## Pt$_{2}$NiAl$_{3}$ (space group R3m), under biaxial strain of -0.5% in the (11$\bar{2}$0) plane
HSE06 hybrid DFT results
electronic density of states near the Fermi level (within about 0.2 eV): 0.349 states/eV per atom
strain energy: 0.173 meV per atom
average in-plane stress (tensile positive): -0.288 GPa

## AlB$_{4}$N$_{3}$P$_{2}$ (space group Imm2)
DFT (PBEsol) results
computed bandgap: 0.78 eV

## titanium(II) oxide (space group P$\bar{6}$2m), under biaxial strain of +4.5% in the (0001) plane
PET-OMat-S (machine-learned potential) results
lowest zone-center optical phonon frequency (negative if imaginary): 213.7 cm⁻¹

## Li4Sr3SnGeN6 (space group Cm)
DFT-LDA results
volume per atom: 13.3 Å³/atom

## Ba$_{3}$Sr$_{3}$SSe$_{3}$Te$_{2}$ (space group Cm)
DFT (PBEsol) results
average electronic part of the relative permittivity: 5.710
n$_{∞}$ (orientational average): 2.390

## Ca$_{2}$MgAsClI$_{2}$ (space group Pm)
BEEF-vdW results
volume per atom: 38.5 Å³/atom

## Ti$_{3}$Ru (space group Immm)
r²SCAN+D3(BJ)+SOC results
computed bandgap: 0.00 eV

## LiBaP (space group P4/nmm)
SevenNet-l3i5 (machine-learned potential) results
volume per atom: 24.9 Å³/atom

## RbAgO$_{2}$ (space group C2/c)
r2SCAN meta-GGA results
remark: without LO-TO splitting
top zone-centre optical mode: 595 cm⁻¹

## tungsten(IV) telluride (space group C2/m)
DFT-LDA results
computed bandgap: 0.00 eV
measured: WTe2 (1T' monolayer, Pmn21): band gap = 0.06 eV (monolayer, film, doped, ARPES)

## MoAl$_{5}$ (space group P$\bar{6}$2m)
MACE-MPA-0 (machine-learned potential) results
bulk modulus B$_{0}$: 128 GPa

## Co4Al3Si (space group Im-3m)
DFT-LDA results
electronic density of states near the Fermi level (within about 0.4 eV): 0.610 states/eV per atom
degree of spin polarisation around E$_{F}$: 10.95 %
maximum atom-resolved spin moment: 0.226 μ_B

## omega-phase titanium
DFT-LDA results
electronic density of states near the Fermi level (within about 0.2 eV): 1.051 states/eV per atom
average electron speed at the Fermi level: 2.223 10⁵ m/s

## HfPbO4 (space group P-421m)
r²SCAN0 results
computed bandgap: 3.46 eV

## BaAl$_{2}$Se$_{2}$Te$_{2}$ (space group Cccm), [100] axis strained uniaxially by -1%
DFT (PBEsol) results
strain energy: 0.616 meV per atom
uniaxial stress (tension positive): -0.628 GPa

## post-perovskite magnesium metagermanate (space group Cmcm)
r2SCAN meta-GGA results
volume per atom: 9.1 Å³/atom
measured: MgGeO3 (C2/c): volume = 10.88 Å³/atom (293 K, diffraction)

## Al$_{3}$P$_{2}$As (space group P$\bar{4}$m2), external pressure of 3 GPa
r2SCAN meta-GGA results
remark: without LO-TO splitting
top zone-centre optical mode: 490 cm⁻¹

## CuCdInS$_{3}$ (space group Cm)
r2SCAN meta-GGA results
formation energy: -0.68 eV per atom

## IrPtRu2Ni4Si4 (space group I4mm)
r2SCAN meta-GGA results
remark: doubtful: the cells may be in different spin or electronic states, so their differences needn't come from the stated change
electronic density of states near the Fermi level (within about 0.4 eV): 0.624 states/eV per atom
maximum zone-centre vibrational frequency of the computational cell: 435.5 cm⁻¹

## ZrSi2C3 (space group Imm2)
mBEEF results
volume per atom: 12.0 Å³/atom

## SrIrRhO$_{6}$ (space group P312)
MS-PBEl results
remark: doubtful
formation energy: -1.17 eV per atom

## CdI2-type hafnium(IV) selenide
DFT-LDA results
lowest zone-center optical phonon frequency (negative if imaginary): 94.09 cm⁻¹

## SnPtS$_{2}$Se$_{2}$ (space group C2/m), ε = +1.6% along [001], all other strain components zero
HSE06+D3(BJ) results
computed minimum direct band gap: 1.680 eV
strain energy: 2.714 meV per atom
uniaxial stress (tension positive): 2.472 GPa

## SrPbHf2O6 (space group Imm2), -2% uniaxial strain along [001]
HSE06 hybrid DFT results
computed bandgap: 4.67 eV